DFT results

Task: estimate the DFT (PBEsol) result for Rb₄CuAu₃O₈ (#8) (remark: doubtful: it relaxed to a cell whose proportions differ from the given one's by over 8%).
Answer: volume 21.0 Å³/atom

Q: What does DFT (PBEsol) give for Ti4NbVSi4 (P4/m)?
A: The volume is 14.6 Å³/atom.

Task: estimate the DFT (PBEsol) result for BaAg₄As₂ (#136).
Answer: volume 20.5 Å³/atom

Q: What does PET-OMat-S (machine-learned potential) give for Cs₂PtIClBr₂ (#6)?
A: The volume is 45.2 Å³/atom.

Task: estimate the MACE-MPA-0 (machine-learned potential) result for TiAu₉ (#12).
Answer: volume 17.8 Å³/atom

Measurements on FeN (F-43m) find a volume of 9.99 Å³/atom (diffraction).
Task: estimate the TM result for gamma''-FeN.
Answer: volume 9.3 Å³/atom

Q: What does MACE-MPA-0 (machine-learned potential) give for MnCoNi₂Al₄ (#123)?
A: The volume is 12.1 Å³/atom.

Measurements on Mg4Ta2O9 (P-3c1) find a volume of 10.82 Å³/atom (diffraction).
Q: What does DFT (PBEsol) give for corundum-type Mg₄Ta₂O₉ (#165)?
A: The volume is 10.8 Å³/atom.

Q: What does HSE06 hybrid DFT give for Tl₂ReCl₆ (#225) (remark: not the ground state)?
A: The volume is 28.4 Å³/atom.

Task: estimate the r2SCAN meta-GGA result for Ta3W4 (I4/mmm).
Answer: volume 16.7 Å³/atom

Task: estimate the PET-MAD-S 1.6 (machine-learned potential) result for Pd₂Bi (#36).
Answer: volume 19.2 Å³/atom

Task: estimate the r2SCAN meta-GGA result for Na₅HCl₂F₂ (#12).
Answer: volume 16.4 Å³/atom

Task: estimate the r2SCAN meta-GGA result for Zr₂HfNbSi₄Bi₄ (#107).
Answer: volume 21.0 Å³/atom

Task: estimate the MACE-MPA-0 (machine-learned potential) result for InCuSnS3 (Ama2).
Answer: volume 21.4 Å³/atom

Q: What does WC give for La₈Sb₃As₂S₃ (#12)?
A: The volume is 29.3 Å³/atom.

Q: What does HSE06 hybrid DFT give for Si6Ge5C (P31m)?
A: The volume is 18.9 Å³/atom.